{"compound": "TaWN2", "space_group": "#187", "system": "substitutional O on the N site (O_N), 12.5% O-doped", "method": "r²SCAN", "cell length a [Å]": 2.908, "c [Å]": 5.827, "average bond length at the dopant site (6 nearest neighbors) [Å]": 2.290, "ΔV_atom/V_atom [%]": 1.383}
{"compound": "CsY2CAs", "space_group": "#99", "system": "substitutional Si on the C site (Si_C), substitution level 1/6", "method": "GGA-PBEsol", "cell length a [Å]": 4.816, "c [Å]": 7.573, "average bond length at the dopant site (4 nearest neighbors) [Å]": 2.817, "ΔV_atom/V_atom [%]": 4.533}
{"compound": "GaAl5As4Sb2", "space_group": "P1", "system": "Ge substituting for Al (site 3 of 5), 1 in 10", "method": "GGA-PBEsol", "cell length a [Å]": 4.154, "lattice parameter b [Å]": 7.181, "c [Å]": 10.92, "average bond length at the dopant site (4 nearest neighbors) [Å]": 2.558, "ΔV_atom/V_atom [%]": 0.956}
{"compound": "Cu6As2P3Br3", "space_group": "#146", "system": "substitutional Si on the As site (Si_As) (site 1 of 2), substitution level 1/4", "method": "GGA-PBE", "cell length a [Å]": 11.71, "c [Å]": 7.793, "average bond length at the dopant site (4 nearest neighbors) [Å]": 2.380, "ΔV_atom/V_atom [%]": 0.723}
{"compound": "Hf2ZrTiN4", "space_group": "#10", "method": "r²SCAN", "cell length a [Å]": 5.482, "lattice parameter b [Å]": 3.173, "c [Å]": 5.484, "interaxial angle β in the conventional cell [°]": 109.6}
{"compound": "TaWS3Se", "space_group": "#156", "method": "r2SCAN+D3(BJ)", "cell length a [Å]": 3.279, "c [Å]": 12.43}
{"compound": "PtPdSi2", "space_group": "#11", "system": "substitutional Ge on the Si site (Ge_Si) (site 1 of 2), doped with 12.5% germanium, biaxially strained by -3% in the ordered crystal's own (010) plane", "method": "GGA-PBEsol", "cell length a [Å]": 5.376, "lattice parameter b [Å]": 3.716, "c [Å]": 5.799, "average bond length at the dopant site (8 nearest neighbors) [Å]": 2.629, "ΔV_atom/V_atom [%]": 0.908}
{"compound": "Ag3Sb", "space_group": "#25", "system": "substitutional Cd on the Ag site (Cd_Ag) (site 3 of 3), 8.33% Cd-doped", "method": "GGA-PBE", "cell length a [Å]": 3.269, "lattice parameter b [Å]": 4.751, "c [Å]": 5.277, "average bond length at the dopant site (12 nearest neighbors) [Å]": 3.090, "ΔV_atom/V_atom [%]": 1.653}
{"compound": "IrCoSi2", "space_group": "P21", "method": "GGA-PBEsol", "cell length a [Å]": 4.562, "lattice parameter b [Å]": 4.594, "c [Å]": 4.579, "D_calc [g/cc]": 10.63, "nearest-neighbor distance averaged over all atoms [Å]": 2.356, "interaxial angle β in the conventional cell [°]": 90.05}
{"compound": "Au", "space_group": "Fm-3m", "method": "GGA-PBE", "cell length a [Å]": 4.177, "D_calc [g/cc]": 17.96, "nearest-neighbor distance averaged over all atoms [Å]": 2.953, "mean separation ⟨d⟩ between gold and its 12 closest neighbors [Å]": 2.953, "lab value": "a = 4.079 Å (298 K), density = 19.3 g/cm³ (native gold)"}
{"compound": "Bi2Te3", "space_group": "#166", "method": "PBE+D3(BJ)", "cell length a [Å]": 4.387, "c [Å]": 30.27, "D_calc [g/cc]": 7.904, "nearest-neighbor distance averaged over all atoms [Å]": 3.103, "mean interlayer spacing ⟨d⟩ [Å]": 10.09, "lab value": "a = 4.38 Å (trigonal), density = 7.7 g/cm³ (300 K)"}
{"compound": "Zn2STe", "space_group": "P3m1", "system": "Al substituting for Zn (next to 4 Te), 25% Al", "method": "r²SCAN", "cell length a [Å]": 4.042, "c [Å]": 13.87, "average bond length at the dopant site (4 nearest neighbors) [Å]": 2.683}
{"compound": "Co3O4", "space_group": "Fd-3m", "method": "GGA-PBE", "cell length a [Å]": 8.094, "lab value": "a = 8.085 Å (powder XRD)"}
{"compound": "NbW", "space_group": "#65", "method": "GGA-PBE", "cell length a [Å]": 3.230, "lattice parameter b [Å]": 4.574, "c [Å]": 4.588, "D_calc [g/cc]": 13.56, "nearest-neighbor distance averaged over all atoms [Å]": 2.800, "shortest nearest-neighbor distance [Å]": 2.800}
{"compound": "YScSi2O7", "space_group": "#5", "system": "substitutional Sb on the Si site (Sb_Si), substitution level 1/6", "method": "r²SCAN", "cell length a [Å]": 6.769, "lattice parameter b [Å]": 8.769, "c [Å]": 4.756, "average bond length at the dopant site (4 nearest neighbors) [Å]": 1.947, "ΔV_atom/V_atom [%]": 2.900}
{"compound": "Zr2Rh2BiSb", "space_group": "R3m", "system": "Sn substituting for Bi, 1 in 4", "method": "GGA-PBE", "cell length a [Å]": 4.498, "c [Å]": 22.18, "average bond length at the dopant site (4 nearest neighbors) [Å]": 2.765, "ΔV_atom/V_atom [%]": -0.406}
{"compound": "wurtzite AlN", "system": "substitutional Ge on the N site (Ge_N), +2.4% biaxial strain in the (0001) plane, 1/24 doping", "method": "GGA-PBEsol", "cell length a [Å]": 3.189, "c [Å]": 4.996, "average bond length at the dopant site (4 nearest neighbors) [Å]": 2.287, "ΔV_atom/V_atom [%]": 1.840}
{"compound": "NaAuF4", "space_group": "#140", "system": "substitutional Zn on the Au site (Zn_Au), substitution level 1/4", "method": "GGA-PBE", "cell length a [Å]": 5.709, "c [Å]": 10.61, "average bond length at the dopant site (4 nearest neighbors) [Å]": 1.888, "ΔV_atom/V_atom [%]": -2.897}
{"compound": "PtGe2", "space_group": "#58", "method": "GGA-PBEsol", "cell length a [Å]": 5.774, "lattice parameter b [Å]": 6.219, "c [Å]": 2.913, "lab value": "a = 5.779, b = 6.197, c = 2.914 Å (diffraction, on the paper's own axes)"}
{"compound": "In2AlNSb2", "space_group": "P3m1", "method": "GGA-PBEsol", "cell length a [Å]": 4.133, "c [Å]": 10.38}
{"compound": "SnSi2Ge3", "space_group": "#156", "method": "GGA-PBE", "cell length a [Å]": 4.105, "c [Å]": 10.09, "D_calc [g/cc]": 4.429, "nearest-neighbor distance averaged over all atoms [Å]": 2.464, "closest contact distance among atoms other than hydrogen [Å]": 2.416}
{"compound": "3R-AgNiO2", "system": "substitutional Ge on the Ni site (Ge_Ni), 25% Ge-doped", "method": "GGA-PBE", "cell length a [Å]": 2.986, "c [Å]": 18.61, "average bond length at the dopant site (6 nearest neighbors) [Å]": 1.938, "ΔV_atom/V_atom [%]": 2.303}
{"compound": "Ni3Sn3Bi", "space_group": "#8", "method": "r²SCAN", "cell length a [Å]": 12.37, "lattice parameter b [Å]": 4.099, "c [Å]": 5.278, "interaxial angle β in the conventional cell [°]": 104.0}
{"compound": "Co9S8", "space_group": "#139", "system": "substitutional Ni on the Co site (Ni_Co) (6-fold site), substitution level 1/18", "method": "r²SCAN", "cell length a [Å]": 6.897, "c [Å]": 9.748, "average bond length at the dopant site (6 nearest neighbors) [Å]": 2.369, "ΔV_atom/V_atom [%]": 1.048}